DFT results

MACE-MPA-0 (machine-learned potential) gives tetragonal Ru₄RhCoAl₆ [P4mm] an E_form of -0.75 eV per atom. DFT-PBEsol gives monoclinic ordered Mg₀.₆Zn₀.₄O [C2/m] a lattice parameter along the a axis of 9.941 angstrom, a unit cell dimension b of 2.998 angstrom, a unit cell dimension c of 7.328 angstrom, a crystal density of 4.957 g/cm3, a ⟨d_NN⟩ of 2.106 angstrom and a β (conventional cell) of 119.5 deg. DFT (LDA) gives a freestanding sheet of 2H-tungsten disulfide [P6₃/mmc] (1 layer) an electron affinity of 4.08 eV. Measurements on WS2 (R3m) find an electron affinity of 3.62 eV (film, 1 layer, inverse photoemission with UPS). DFT (LDA) gives hexagonal zirconium nitride (101̄0) [P6₃/mmc] (11.0 Å film) a density of states within about 0.2 eV of the Fermi energy of 0.373 states/eV per atom. DFT-PBE predicts that the (010) surface of B2NAs [Cm] (8.4 Å film) has an electron affinity of 4.25 eV. DFT-r2SCAN gives the neutral scandium vacancy (V_Sc) (site 2 of 3) in monoclinic Sc₃In₃AlN₇ [Cm] (28-atom cell) (remark: doubtful: the moment doesn't fit the electron count, so bands are partly filled on this k-mesh) a M_tot per cell of 1.496 Bohr magnetons and a largest local spin magnetic moment μ_spin of 0.425 Bohr magnetons. r2SCAN+rVV10 predicts that a neutral Mo-on-Ta antisite in TaWMo2 [Fm-3m] (32-atom cell) has a density of states within about 0.4 eV of the Fermi energy of 0.449 states/eV per atom. DFT-r2SCAN gives monoclinic TiHf₂NbC₄ (010) [C2/m] (7.9 Å film) (remark: doubtful: it includes the strain energy of another functional's geometry) a specific surface energy of 3.66 J/m2.